- CaNiRuGe2 (space group I-4m2): r²SCAN cell length a 4.032 Å, c-axis length 10.53 Å, D_calc 6.695 g/cm^3, average nearest-neighbor distance 2.546 Å, shortest interatomic distance 2.395 Å
- ZrTiGe2Te2 (space group P4mm, No. 99), Sc atom occupying a Zr lattice site, 1 in 4: GGA-PBEsol cell length a 3.794 Å, c-axis length 8.308 Å, mean dopant–neighbour distance over the 9 closest atoms 2.917 Å, relative change in mean atomic volume -0.018 %
- Mg14ZrAl (space group Amm2, No. 38), Pb atom occupying a Mg lattice site (site 5 of 7), 1 in 28: r²SCAN cell length a 10.19 Å, unit cell dimension b 6.209 Å, c-axis length 11.16 Å, mean dopant–neighbour distance over the 12 closest atoms 3.192 Å, relative change in mean atomic volume 0.565 %
- MoRuAl4 (space group Cmmm, No. 65), Cd atom occupying an Al lattice site (next to 9 Al, 2 Mo and 3 Ru), 1 in 24: r²SCAN cell length a 4.509 Å, unit cell dimension b 8.583 Å, c-axis length 4.534 Å, mean dopant–neighbour distance over the 14 closest atoms 2.921 Å, relative change in mean atomic volume 1.192 %
- Ag2Cu3F8 (space group C2/m, No. 12): r²SCAN cell length a 10.60 Å, unit cell dimension b 5.865 Å, c-axis length 5.759 Å, D_calc 5.207 g/cm^3, average nearest-neighbor distance 1.983 Å, lattice parameter β (conventional cell) 95.92 degrees
- FeCoPt (space group Imm2, No. 44): GGA-PBEsol cell length a 2.632 Å, unit cell dimension b 3.568 Å, c-axis length 7.940 Å, D_calc 13.80 g/cm^3, average nearest-neighbor distance 2.551 Å, shortest interatomic distance 2.532 Å
- PtPdSi (space group Pm, No. 6), As atom occupying a Si lattice site (site 3 of 3), 1 in 12: r²SCAN cell length a 6.379 Å, unit cell dimension b 3.580 Å, c-axis length 6.453 Å, mean dopant–neighbour distance over the 9 closest atoms 2.554 Å, relative change in mean atomic volume 0.843 %
- Ru2Co3Ni2 (space group R3m), Cu substituting for Ru (next to 6 Co and 6 Ru), 25% Cu: r²SCAN cell length a 2.544 Å, c-axis length 43.49 Å, mean dopant–neighbour distance over the 12 closest atoms 2.548 Å, relative change in mean atomic volume -1.643 %
- Ge6S3SeTe2 (space group P1): GGA-PBEsol cell length a 3.939 Å, unit cell dimension b 7.272 Å, c-axis length 10.26 Å
- Y2Sc6O (space group Fm-3m, No. 225): r²SCAN cell length a 9.478 Å
- Cu3Au-type Ni3In: r²SCAN cell length a 3.703 Å; vs observed: a = 3.75 Å (powder)
- ZrCoZnIn (space group F-43m, No. 216): r²SCAN cell length a 6.367 Å
- Al3B4N7 (space group R3m, No. 160), C atom occupying a N lattice site (site 5 of 7), 14.3% C: r²SCAN cell length a 2.800 Å, c-axis length 49.28 Å, mean distance between the dopant and the closest atom 1.584 Å, relative change in mean atomic volume 1.476 %
- IrGaO4 (space group I41md, No. 109), C atom occupying an O lattice site (next to 2 Ga and 1 Ir), 3.12% C: r²SCAN cell length a 6.358 Å, c-axis length 6.154 Å, relative change in mean atomic volume 0.904 %
- D024 TiPt3 (space group P63/mmc), Pb substituting for Pt (site 1 of 2), 1 in 24: r²SCAN cell length a 5.568 Å, c-axis length 9.154 Å, mean dopant–neighbour distance over the 12 closest atoms 2.852 Å, relative change in mean atomic volume 1.940 %
- TiIrRhGa (space group I-4m2, No. 119), Zr atom occupying a Ti lattice site, 1 in 8: GGA-PBEsol cell length a 4.077 Å, c-axis length 6.819 Å, mean dopant–neighbour distance over the 12 closest atoms 2.778 Å, relative change in mean atomic volume 1.302 %
- HgIn2PbCl4 (space group C2/m, No. 12): r²SCAN cell length a 13.21 Å, unit cell dimension b 4.380 Å, c-axis length 9.031 Å
- MnFe2Co3Ni6 (space group P2/m, No. 10): GGA-PBEsol cell length a 4.936 Å, unit cell dimension b 3.477 Å, c-axis length 7.787 Å
- Nb2CoSi2 (space group C2/m, No. 12), Al atom occupying a Co lattice site, 1 in 6: r²SCAN cell length a 9.702 Å, unit cell dimension b 3.674 Å, c-axis length 9.105 Å, mean dopant–neighbour distance over the 4 closest atoms 2.396 Å, relative change in mean atomic volume 1.244 %
- Ca2PbBr6, two-dimensional crystal: HSE cell length a 4.335 Å, unit cell dimension b 22.70 Å, thickness between the outermost atoms 3.233 Å
- CaCrP2O7 (space group P-1, No. 2): r²SCAN (remark: not the ground state) cell length a 6.212 Å, unit cell dimension b 6.461 Å, c-axis length 7.108 Å
- Ag3PTe4 (space group Pmn21), Br substituting for Te (site 3 of 3), 12.5% Br: r²SCAN cell length a 8.719 Å, unit cell dimension b 7.787 Å, c-axis length 7.249 Å, mean dopant–neighbour distance over the 4 closest atoms 2.878 Å, relative change in mean atomic volume 0.775 %
- Cd5ZnS5Te (space group Cm, No. 8): r²SCAN cell length a 15.46 Å, unit cell dimension b 4.171 Å, c-axis length 9.946 Å
- fergusonite LaNbO4 (space group C2/c, No. 15), Sr atom occupying a La lattice site, 1 in 4: r²SCAN cell length a 7.674 Å, unit cell dimension b 11.60 Å, c-axis length 5.424 Å, mean dopant–neighbour distance over the 8 closest atoms 2.570 Å, relative change in mean atomic volume 2.131 %
- CuFeI4 (space group C2, No. 5), Co atom occupying a Fe lattice site, 1 in 6: r²SCAN cell length a 8.810 Å, unit cell dimension b 11.47 Å, c-axis length 6.211 Å, mean dopant–neighbour distance over the 4 closest atoms 2.547 Å, relative change in mean atomic volume -0.445 %
- Zr5BSn3 (space group P63/mcm): r²SCAN cell length a 8.547 Å, c-axis length 5.831 Å
- Sc2Rh4Cu2B (space group I4/mmm), Al substituting for B, 1 in 4: r²SCAN cell length a 5.783 Å, c-axis length 7.536 Å, mean dopant–neighbour distance over the 6 closest atoms 2.284 Å, relative change in mean atomic volume 3.009 %
- LaYCu2O2Te2 (space group P4mm, No. 99), P atom occupying a Te lattice site (site 2 of 2), 1 in 8: r²SCAN cell length a 4.066 Å, c-axis length 9.280 Å, mean dopant–neighbour distance over the 4 closest atoms 2.316 Å, relative change in mean atomic volume -1.942 %
- wurtz-stannite AgCd2GaS4: HSE cell length a 8.206 Å, unit cell dimension b 6.949 Å, c-axis length 6.642 Å; vs observed: a = 8.139, b = 6.939, c = 6.601 Å (293 K, diffraction, on the paper's own axes)
- HoCsSe2 (space group R-3m, No. 166): GGA-PBEsol (remark: doubtful: the cells may be in different spin or electronic states, so their differences needn't come from the stated change) cell length a 4.195 Å, c-axis length 24.57 Å
- Ag3In4Sn (space group P3m1, No. 156), Pb atom occupying an In lattice site (next to 3 Ag and 9 In), 1 in 16: r²SCAN (remark: doubtful: the cells may differ in a second way, such as a distortion that only some of them made, so their differences needn't come from the stated change) cell length a 3.200 Å, c-axis length 20.87 Å, mean dopant–neighbour distance over the 12 closest atoms 3.269 Å, relative change in mean atomic volume 1.191 %
- NbPd2Al (space group P4/mmm, No. 123), Ge atom occupying an Al lattice site, 1 in 8: r²SCAN cell length a 2.879 Å, c-axis length 7.306 Å, mean dopant–neighbour distance over the 12 closest atoms 2.693 Å, relative change in mean atomic volume 0.323 %